{"formula": "LiEu4(CN2)3I3", "sg": "P63/mmc", "case": "(10-10) surface, ending in Eu over EuN4, from the bulk band edges", "xc": "r²SCAN", "IP [eV]": 2.02}
{"formula": "orthorhombic yttrium chromite", "case": "(0 0 1) surface plane, O-terminated, with 2 O and Y beneath, from the bulk band edges", "xc": "HSE", "IP [eV]": 5.69}
{"formula": "Al8B4O18", "sg": "C2/m", "case": "(1 0 -1) surface plane, terminated by 4 O, with Al, a half-occupied layer of Al2O2B4 and O beneath, from the bulk band edges", "xc": "r²SCAN", "IP [eV]": 8.90}
{"formula": "α-sodium hexafluoroarsenate", "case": "(10-14) surface plane, F-terminated, with F beneath, from the bulk band edges", "xc": "r²SCAN", "IP [eV]": 10.48}
{"formula": "Sr2MnTeO6", "sg": "I4/m", "case": "(121) surface, ending in half a plane of Te over SrO, from the bulk band edges", "xc": "r2SCAN+U", "IP [eV]": 3.74}
{"formula": "CdSeTeZn", "sg": "R3m", "case": "(01-18) surface plane, ZnTe-terminated, with CdSe beneath, from the bulk band edges", "xc": "r2SCAN+rVV10", "IP [eV]": 5.49}
{"formula": "Ca2S4Zr", "sg": "Pbam", "case": "(0 1 0) surface plane, S-terminated, with Ca beneath, from the bulk band edges", "xc": "r²SCAN", "IP [eV]": 5.06}
{"formula": "O5Si2Sr", "sg": "Cmce", "case": "(1 1 0) surface plane, terminated by a half-occupied layer of Si2O4, with SrSiO3, SrSiO3 and Si2O4 beneath, from the bulk band edges", "xc": "HSE", "IP [eV]": 7.74}
{"formula": "Cu2SSe3SnZn", "sg": "P1", "case": "(1 -1 0) surface plane, ZnSe-terminated, with CuSe beneath, from the bulk band edges", "xc": "r²SCAN", "IP [eV]": 5.50}
{"formula": "As3Ga4Sb", "sg": "P-43m", "case": "(2 1 0) surface plane, terminated by a half-occupied layer of Ga, with SbAs beneath, from the bulk band edges", "xc": "HSE", "IP [eV]": 4.82}
{"formula": "SrTiO3 (STO)", "sg": "Imma", "case": "(1 0 1) surface plane, O-terminated, with Ti2O2 beneath, from the bulk band edges", "xc": "HSE", "IP [eV]": 7.21, "measured": "SrTiO3 (cubic perovskite, Pm-3m): ionisation energy 7.5 eV ((001) face, photoelectron spectroscopy)"}
{"formula": "FMgSbSr", "sg": "P4/nmm", "case": "(1 0 2) surface plane, MgF-terminated, with Sb beneath, from the bulk band edges", "xc": "r²SCAN", "IP [eV]": 4.01}